compound, symmetry, case, functional, volume [Å³/atom], measured
Pb3Zr2TiO9, Pm, -, MACE-MPA-0+D3(BJ) (machine-learned potential), 14.3, -
Co2CuPtAl4, P1, -, DFT (r2SCAN), 12.8, -
LuYbAl2O6, P-3m1, -, DFT (PBEsol), 11.1, -
W2Ti2Si3Ge, Pmm2, -, vdW-DF, 15.7, -
ZnGeS2, R-3m, -, DFT-LDA, 17.0, -
RuCu2Al6, I4/mmm, -1.5% biaxial strain in the (001) plane, DFT (PBEsol), 15.8, -
InAlN2, P-6m2, -, DFT (r2SCAN), 12.6, -
Sn2GeSi, Pmm2, -, GFN1-xTB (tight binding), 27.6, -
KCu2VSe4, Ama2, -1% biaxial strain in the (100) plane, MACE-MPA-0 (machine-learned potential), 25.7, "unstrained KCu2VSe4 (Ama2): volume = 24.37 Å³/atom (293 K, diffraction)"
Be4TeO7, F-43m, -1.5% biaxial strain in the (111) plane, PET-OMAD-S (machine-learned potential), 9.2, unstrained Be4TeO7 (F-43m): volume = 9.06 Å³/atom (diffraction)
BeMg3Hg3S7, R3m, -, DFT-LDA, 22.0, -
TaTiN2, P-6, +1.5% biaxial strain in the (0001) plane, DFT (PBEsol), 11.0, -
NiMo3, P2/m, -, EAM (force field), 15.0, -
Hf4S2Se3Te3, P3m1, -1% uniaxial strain along [1-100], PBE+D3(BJ), 25.1, -
In4SbP3, P-43m, +1.5% biaxial strain in the (001) plane, DFT (r2SCAN), 28.3, -
SrCaRu2O6, I-42m, -, SevenNet-l3i5 (machine-learned potential), 12.2, -
Ga2SeS, P63mc, -, PBEsol+D3(BJ), 21.9, -
NiCu2Zn, P4/mmm, -, DFT (PBEsol), 11.4, volume = 12.01 Å³/atom (diffraction)
Pd3In2, R-3m, -, vdW-DF-C09, 17.1, -
Ga3AlAs4, Cm, -0.5% biaxial strain in the (001) plane, GFN1-xTB (tight binding), 23.3, -
SnSi9, R3m, -, MACE-MPA-0 (machine-learned potential), 21.8, -
CdZn3S3Se, R3m, -, Stillinger-Weber (force field), 21.8, -
W5GeSi9, Fmm2, -2.4% uniaxial strain along [010], PET-MAD-S 1.6 (machine-learned potential), 13.3, -
Pb4P, I4/mmm, -, DFT (PBEsol), 27.1, -
Bi2PbZrO6, Pmm2, -, MACE-MPA-0 (machine-learned potential), 18.4, -
tetradymite-type Sb2SeTe2, R-3m, -, DFT-LDA, 28.7, "volume = 30.32 Å³/atom (302 K, diffraction)"
NiAg, R-3m, -, SevenNet-l3i5 (machine-learned potential), 14.7, -
CaZn3O4, I-42m, +0.5% uniaxial strain along [100], DFT (PBEsol), 13.0, -
NiPdSi2, P21, -, DFT (PBEsol), 12.6, -
MnCoSb6, C2/m, -, DFT (PBEsol), 23.5, -
ZnN2O6, Pa-3, -, SevenNet-l3i5 (machine-learned potential), 12.3, -
lanthanum oxide chloride, P4/nmm, -, SevenNet-0 (machine-learned potential), 19.9, "volume = 19.47 Å³/atom (293 K, diffraction)"